Computed values

Al3PAs2 (#156), +3% [11-20]/[0001] shear strain by LDA -> CBM effective mass 0.32 m_0
InGaAl2N4 (#6), +2% isotropic strain within the (001) plane by WC -> CBM effective mass 0.19 m_0
Ca2Mg4PBi3 (#8) by GGA-PBE -> CBM effective mass 0.07 m_0
AgLiS (Pnma) by GGA-PBEsol -> CBM effective mass 0.35 m_0
MgPbZr2O6 (#25) by GGA-PBEsol -> CBM effective mass 0.55 m_0
alumotantite (aluminum orthotantalate), -0.5% isotropic strain within the (001) plane by LDA (remark: doubtful) -> CBM effective mass 0.83 m_0
BaAl2ZrO6 (P4/mmm) by PW91 -> CBM effective mass 0.62 m_0
BaSrZr2O6 (#225) by GGA-PBEsol -> CBM effective mass 0.48 m_0
anti-Ruddlesden-Popper Sr4P2O, +4.5% isotropic strain within the (001) plane by GGA-PBE -> CBM effective mass 0.32 m_0
Li2CdSnS4 (Pmn21), +3% biaxial strain in the (010) plane, other dimensions held by GGA-PBEsol -> CBM effective mass 0.25 m_0
Mo4S7Se (P3m1), -1% biaxial strain in the (0001) plane by optB88-vdW -> CBM effective mass 0.60 m_0
PbTi2SnO6 (#123) by r²SCAN (remark: doubtful) -> CBM effective mass 0.70 m_0
ZrSiC2 (#160), uniaxial [0001] strain of +1.6%, laterally clamped by rSCAN -> CBM effective mass 0.51 m_0
H12CuGeN2O6 (P-1), on the lattice of H12CuSnN2O6 by r2SCAN+D3(BJ) -> CBM effective mass 3.45 m_0
ZrSi3O8 (Fmm2) by r²SCAN -> CBM effective mass 0.74 m_0
TiO2 (Pnma), +3% biaxial strain in the (001) plane by LDA -> CBM effective mass 0.88 m_0 [experimental value: unstrained TiO2 (anatase, I41/amd): electron mass = 1 m_e (approximate)]
Cs2K3CuO2Te (#115) by r²SCAN -> CBM effective mass 0.56 m_0
Ga2AlPAs2 (P3m1), +1.5% biaxial strain in the (11-20) plane by LDA -> CBM effective mass 0.06 m_0
ordered Ge0.75Si0.25O2 (#71), -3.6% [100] uniaxial strain by GGA-PBE -> CBM effective mass 0.30 m_0
Mg4TeSeS2 (#8) by r²SCAN -> CBM effective mass 0.27 m_0
ordered SnS1.25Se0.75 (#6), ordering with Pm symmetry, 50% of pairs unlike by r2SCAN+D3(BJ) (remark: doubtful) -> CBM effective mass 0.36 m_0
Y2ZrO5 (#62) by GGA-PBEsol -> CBM effective mass 0.56 m_0
ordered Mg0.125Zn0.875Te (#6) by GGA-PBEsol -> CBM effective mass 0.10 m_0
InGaAlP3 (#156) by LDA -> CBM effective mass 0.11 m_0
ordered Ge0.5Si0.5O2 (#31), +1.5% [001]/[100] shear strain by LDA -> CBM effective mass 0.39 m_0
Cs4BiTaCl12 (#166) by GGA-PBE (remark: doubtful) -> CBM effective mass 4.61 m_0
Ge2SiN4 (#160), +0.75% isotropic strain within the (0001) plane by GGA-PBE -> CBM effective mass 0.39 m_0
ordered W0.5Mo0.5O2 (#187), -2% isotropic strain within the (0001) plane by MS2 -> CBM effective mass 0.64 m_0
α-Ga4GeO8, +6.75% [010]/[001] shear strain by r²SCAN -> CBM effective mass 0.28 m_0
HfZr3Se8 (P-4m2) by r²SCAN -> CBM effective mass 0.51 m_0
In5P2As3 (C2) by r²SCAN -> CBM effective mass 0.03 m_0
B3 silver monobromide, +1.5% (001) biaxial strain, out-of-plane dimension fixed by GFN1-xTB (tight binding) -> CBM effective mass 0.71 m_0 [experimental value: unstrained AgBr (Fm-3m): electron mass = 0.215 m_e]